- SnGeSeS<sub>3</sub> in P1, #1: PBE+D3(BJ) (remark: doubtful: it relaxed to a cell whose proportions differ from the given one's by over 8%) volume 25.6 Å³ per atom
- MgZnSe<sub>2</sub>(110) slab in P4/mmm, #123, d<sub>slab</sub> = 13.6 Å: DFT-PBE surface energy 0.23 J/m²
- Cs<sub>2</sub>Mg<sub>2</sub>Br<sub>2</sub>ClI<sub>3</sub> in Pm, #6: DFT-PBEsol hole mass (harmonic mean over directions) 0.770 m_e, energy of mixing from Cs2Mg2Br3I3 and Cs2Mg2Cl3I3 in the Pm structure 1.587 meV/atom
- Ti<sub>2</sub>NbAl<sub>3</sub>(10-10) slab in P-3m1, #164, d<sub>slab</sub> = 3.9 Å: DFT-PBE density of states within about 0.2 eV of the Fermi level 1.047 states/eV per atom
- Hf<sub>4</sub>Sn<sub>3</sub> in P6/mmm, #191: DFT (LDA) density of states within about 0.4 eV of the Fermi level 0.618 states/eV per atom
- ScAlO<sub>3</sub> in R32, #155, substitutional indium on the aluminum site, 1 in every 8 substituted: DFT-PBEsol lattice constant a 5.101 Å, lattice constant c 13.69 Å, mean distance from the doped site to its 6 nearest neighbours 2.153 Å, change in volume per atom 2.405 %
- GaS in R3m, #160, two-dimensional (2D) nanosheet, 3 layers thick: PBE+D3(BJ) mean distance to the nearest neighbour 2.341 Å, height between the outermost atoms 19.98 Å, mean spacing of the layers 7.673 Å
- AlInGa2Sb3As in Pm, No. 6: DFT-PBEsol mean distance from Sb to its 4 nearest neighbours 2.694 Å, mean distance from As to its 4 nearest neighbours 2.535 Å
- Nb<sub>4</sub>CN<sub>2</sub>(100) slab in I-4m2, #119, d<sub>slab</sub> = 6.6 Å: DFT-PBEsol calculated band gap 0.00 eV
- Na<sub>2</sub>SbPN<sub>4</sub> in I-4, #82: HSE06@PBE calculated band gap 3.61 eV
- Nb2WMo in Cmmm: DFT-PBE density of states within about 0.2 eV of the Fermi level 0.615 states/eV per atom, mean Fermi velocity 6.898 10⁵ m/s
- GaAlSb2 in Cm: DFT-r2SCAN lattice constant a 14.44 Å, lattice constant b 4.357 Å, lattice constant c 15.08 Å, β of the conventional cell 100.1 °
- TiNbB4 in P6/mmm, neutral Ti vacancy, 24-atom cell: DFT-r2SCAN mean outward shift of the defect site's first shell of neighbours -0.025 Å, largest shift of a host atom 0.025 Å
- MgZnF<sub>4</sub> in Cmmm, #65: DFT-PBE volume 11.8 Å³ per atom
- TiPtSe<sub>4</sub> in P-3m1, #164, substitutional scandium on the titanium site, 1 in every 4 substituted: DFT-PBE (remark: doubtful: it includes the strain energy of another functional's geometry) substitution energy -1.02 eV
- TaMoSe<sub>3</sub>Te in P3m1, #156: DFT (LDA) (remark: doubtful) density of states within about 0.4 eV of the Fermi level 0.444 states/eV per atom
- In<sub>3</sub>PSb<sub>2</sub>(010) slab in Imm2, #44, d<sub>slab</sub> = 6.7 Å: DFT-PBEsol ionization potential 4.80 eV
- NiIn2 in I4/mcm, (101) surface, 4.2 Å film: DFT-PBE surface energy 0.72 J/m²
- zinc-blende AlP in F-43m, (110) surface, 3.9 Å film: HSE06@PBE calculated smallest direct gap 3.231 eV [experiment: bulk AlP (F-43m): smallest direct gap = 3.62 eV (experimental value from Madelung's handbook)]
- PdNiSi<sub>2</sub>(010) slab in P2<sub>1</sub>/m, #11, d<sub>slab</sub> = 6.8 Å: DFT-PBE work function 4.62 eV
- NaLi3I4 in Pm-3m: SevenNet-0 (machine-learned potential) volume 29.3 Å³ per atom
- Li<sub>4</sub>SiCPN<sub>3</sub> in Amm2, #38: DFT-HSE06 calculated band gap 2.32 eV
- VO<sub>2</sub>(R), (001) face, d<sub>slab</sub> = 7.0 Å: MACE-MPA-0 (machine-learned potential) surface energy 1.36 J/m²
- Sc4Ir7Si6 in Im-3m, Mg substituting for Sc, 1 in 8: DFT-r2SCAN density of states within about 0.4 eV of the Fermi level 0.387 states/eV per atom
- SnSi<sub>4</sub>C<sub>5</sub> in R3m, #160: DFT-PBEsol calculated widest gap near the Fermi level 0.681 eV, calculated gap between filled and empty levels 0.681 eV
- In<sub>2</sub>PAs in Pmn2<sub>1</sub>, #31, substitutional antimony on the arsenic site, 1 in every 8 substituted: DFT-r2SCAN substitution energy 0.53 eV
- WMo in Cmmm, (100) surface, 9.4 Å film: DFT-PBEsol work function 4.14 eV
- Al<sub>2</sub>PSb(11-20) slab in R3m, #160, d<sub>slab</sub> = 8.3 Å: DFT-PBE electron affinity 4.17 eV
- Mn<sub>3</sub>Ge(111) slab in Pm-3m, #221, d<sub>slab</sub> = 4.1 Å: DFT-PBEsol net magnetic moment 0.67 μB per atom
- MoSeTe in P3m1, #156, two-dimensional (2D) nanosheet, 2 layers thick: DFT (LDA) electron affinity 3.83 eV
- Cd<sub>3</sub>SSe<sub>2</sub> in P3m1, #156, neutral cadmium vacancy (site 3 of 6), supercell of 36 atoms: DFT-PBEsol mean outward shift of the defect site's first shell of neighbours -0.022 Å, largest shift of a host atom 0.133 Å
- rutile GeO2 in P42/mnm, (100) surface, 8.9 Å film: DFT-r2SCAN electron affinity 5.82 eV